Computed values

At the HSE06 hybrid DFT level, NiO (R-3m) shows a calculated width of the largest electronic gap close to E_F of 4.508 eV, a calculated E_LUMO − E_HOMO of 4.508 eV and a maximum site-projected spin moment of 1.700 μB. Experimentally, it has a band gap of 4.0 eV (powder, O K-edge x-ray emission and absorption) and an ordered moment of 1.8 μB (NaCl type, rhombohedrally distorted, for Ni).
According to HSE06 hybrid DFT, a Na-for-Ag substitution (NaAg) in chalcopyrite AgInS2 (doped with 25% sodium) has a calculated width of the largest electronic gap close to E_F of 1.803 eV and a calculated E_LUMO − E_HOMO of 1.803 eV. Measurements on undoped AgInS2 (chalcopyrite, I-42d) find a band gap of 1.9 eV (298 K, low-temperature form).
At the r2SCAN meta-GGA level, LiAlO2 (I41/amd) shows a calculated width of the largest electronic gap close to E_F of 7.191 eV and a calculated E_LUMO − E_HOMO of 7.191 eV.
According to HSE06+D3(BJ), an As-for-Te substitution (AsTe) in ordered GaTe0.25S0.75 (Cm) (on 1 of 4 sublattice sites) has a calculated width of the largest electronic gap close to E_F of 1.608 eV and a calculated E_LUMO − E_HOMO of 0.000 eV.